Calculated properties

Formula, Symmetry, System, Method, Remark, Result, measured
W2Ru5Al, Amm2, -, SOGGA, -, D(E) averaged from about 0.2 eV below to about 0.2 eV above EF 0.816 states/eV per atom, -
LiSnAs, P3m1, -, vdW-DF-C09, -, bulk modulus K 25 GPa, -
monoclinic AuAsTe4, #12, -, vdW-DF3-opt1, -, D(E) averaged from about 0.2 eV below to about 0.2 eV above EF 0.499 states/eV per atom, -
monoclinic calcium fluorotitanate, #12, -, PBEsol, -, mean atomic volume 17.4 Å^3/atom, CaTiF6 (R-3m): volume 16.99 Å³/atom (diffraction)
Sb3AsO4F4, P1, -, rVV10, doubtful, CBM effective mass 0.71 m₀, -
monoclinic ordered Cs1.5Rb0.5PdTe2, #5, -, PBEsol+DMFT, -, largest lasting magnetic moment of any d shell in the paramagnetic regime 0.000 μ_B; largest instantaneous d-shell magnetic moment 0.704 μ_B, -
cubic bismuth monotelluride, #225, -, PET-OMAD-S (machine-learned potential), without LO-TO splitting, top zone-centre optical mode 108 cm-1, "BiTe (P-3m1): highest zone-centre phonon 128 cm⁻¹ (film, Raman at room temperature)"
orthorhombic BaCu3O4, #65, "+4.5% uniaxial strain along [001], other dimensions held", sX-LDA, doubtful, calculated Eg 2.85 eV, -
rock-salt calcia, #225, -1.6% uniaxial strain along [110], PBEsol, -, lowest zone-centre optic mode frequency (negative when imaginary) 266.4 cm-1; ⟨ε∞⟩ 3.858; n∞ (orientational average) 1.964, "unstrained CaO (Fm-3m): electronic permittivity 3.27, refractive index 1.83 (at 589.3 nm, 293 K)"
cubic CrAg3S4, #215, -, HSE06, doubtful, enthalpy of formation -0.19 eV atom⁻¹, -
monoclinic RbSnH, #11, -, HSE06, -, calculated Eg 0.96 eV, -
MgLaPd2Al, I-4m2, -, PBEsol, -, D(E) averaged from about 0.2 eV below to about 0.2 eV above EF 0.570 states/eV per atom, -
Pt3S4Se2, C2/m, -, r²SCAN+D3(BJ), -, mean atomic volume 19.6 Å^3/atom, -
orthorhombic NbMo2Cu, #40, -, HSE06, -, enthalpy of formation 0.21 eV atom⁻¹, -
tetragonal AgCu2Ga, #123, -, r²SCAN-L, -, D(E) averaged from about 0.2 eV below to about 0.2 eV above EF 0.296 states/eV per atom; Fermi velocity averaged over the Fermi surface 10.60 10⁵ m/s, -
orthorhombic KCuS, #63, -, r²SCAN+D3(BJ)-ATM, -, lowest zone-centre optic mode frequency (negative when imaginary) 61.09 cm-1; ⟨ε∞⟩ 3.649; n∞ (orientational average) 1.910, -
tetragonal silicon(IV) sulfide, #122, -, PBEsol, without LO-TO splitting, top zone-centre optical mode 540 cm-1, "SiS2 (bulk chain structure of edge-sharing tetrahedra, Ibam): highest zone-centre phonon 630 cm⁻¹ (Raman)"
rhombohedral ordered Mg0.8Zn0.2S, #160, -, r²SCAN, -, calculated Eg 3.29 eV, -
monoclinic ordered Ge0.5Sn0.5S0.5Se0.5, #8, -, HSE03, -, calculated Eg 0.79 eV, -
tetragonal Rb2Sc2F4Br3Cl, #107, -, HSE06, -, calculated Eg 5.19 eV, -
tetragonal Cs2MgPbTe4, #121, -, PET-OMAD-S (machine-learned potential), without LO-TO splitting, top zone-centre optical mode 234 cm-1, -
orthorhombic La3As2O, #71, -, PBEsol, without LO-TO splitting, top zone-centre optical mode 216 cm-1, -
L12 Au3Cu, -, +2.4% shear strain between [110] and [001], MS1, -, energy relative to the unstrained structure 0.420 meV per atom; σ_shear 0.730 GPa, -
trigonal GeSi10C, #156, -, MACE-MPA-0 (machine-learned potential), without LO-TO splitting, top zone-centre optical mode 637 cm-1, -
rhombohedral Ga5In2As4Sb3, #160, -, SevenNet-l3i5 (machine-learned potential), -, lowest zone-centre optic mode frequency (negative when imaginary) 22.13 cm-1, -
trigonal V2Nb2CN, #156, -, PET-MAD-S 1.6 (machine-learned potential), -, lowest zone-centre optic mode frequency (negative when imaginary) 41.50 cm-1, -
tetragonal CdSnBi2, #122, -, r²SCAN, -, enthalpy of formation 0.05 eV atom⁻¹, -
tetragonal SrZn2P2, #139, -, HSE06, -, density 4.603 g/cm3; ⟨dNN⟩ 2.638 angstrom; a-axis lattice constant 3.945 angstrom; cell parameter along the c axis 13.00 angstrom; mean bond length between the Zn site and its 4 nearest neighbours 2.474 angstrom, -
Ni2In-type dicobalt germanide, -, -, HSE12, -, D(E) averaged from about 0.2 eV below to about 0.2 eV above EF 0.413 states/eV per atom, -
trigonal Mn2Ga2Ge, #164, -, r²SCAN+rVV10, -, calculated Eg 0.00 eV, -
orthorhombic sodium trichlorostannate, #36, -, r²SCAN+rVV10, -, hole eff. mass (directional harmonic avg.) 1.524 m₀, -
rhombohedral ordered Hg0.2Cd0.6Zn0.2Te, #160, -, PET-OMat-S (machine-learned potential), -, "lowest zone-centre optic mode frequency (negative when imaginary) 19.47 cm-1; mean phonon thermal conductivity κph at a temperature of 300 K 1.675 W/m-K; phonon thermal conductivity perpendicular to the c-axis at 300 K 1.863 W/m-K; isotopically pure lattice thermal conductivity κ_pure at 300 K, averaged over x, y and z 1.689 W/m-K", -